Simulation summary

Ga3In2Zr3 (space group P-6m2) / PET-OMat-S (machine-learned potential) (remark: without LO-TO splitting) / top optical phonon: 219 cm-1
Ir / PBE / elastic constant C44: 255.7 GPa / Poisson's ratio (Hill average): 0.238 / longitudinal speed of sound in a polycrystal: 5.415 km/s / transverse speed of sound in a polycrystal: 3.173 km/s / elastic Debye temperature: 430.1 K; vs experiment: C44 = 270 GPa (0 K), Poisson's ratio = 0.26 (fcc, 293 K), longitudinal speed of sound = 5.416 km/s (cubic, 0 K), transverse speed of sound = 3050 m/s (fcc), Debye temperature = 425 K (A1)
Mg5S3Se2 (space group R3m) / PBEsol / volume: 23.9 Å³/atom
NiRu3 (space group P-6m2), +3% (0001) biaxial strain / r2SCAN (remark: without LO-TO splitting) / top optical phonon: 278 cm-1
ZnMgSiO4 (space group C2/m), under uniaxial strain of -2% in the [010] direction / PBE / volume: 10.9 Å³/atom
SnMo3S8 (space group Pmm2), under biaxial strain of +2.4% in the (010) plane, other dimensions fixed / PBE+D3(BJ) / energy relative to the unstrained cell: 13.74 meV/atom / mean in-plane stress, positive in tension: 4.916 GPa
In9Co4La11 (space group Cmmm) / PBE / lattice constant a: 15.14 Å / lattice constant b: 22.51 Å / lattice constant c: 3.839 Å
TaTiGe2Si2 (space group C2) / optB88-vdW (remark: doubtful: the cell isn't fully relaxed) / energy of formation: -0.23 eV/atom